Calculated properties

WMoS₄ in P-6m2, hexagonal, under an applied pressure of 3 GPa by LDA → calculated band gap 0.57 eV [lab value: WMoS4 (alloy, P63/mmc) at ambient pressure: band gap 1.4 eV (photoluminescence at ambient conditions)]
Ga4Al2P5As in Cm, +2% biaxial strain in the (001) plane by r2SCAN → calculated band gap 1.48 eV
rock-salt silver chloride in Fm-3m, cubic, +3% (110) biaxial strain, out-of-plane dimension fixed by PBE0@PBE → calculated band gap 3.04 eV [lab value: unstrained AgCl (rock-salt, Fm-3m): band gap 3.2 eV (300 K, indirect)]
PbBrI in P3m1, trigonal by GW (G₀W₀@LDA) → calculated band gap 3.44 eV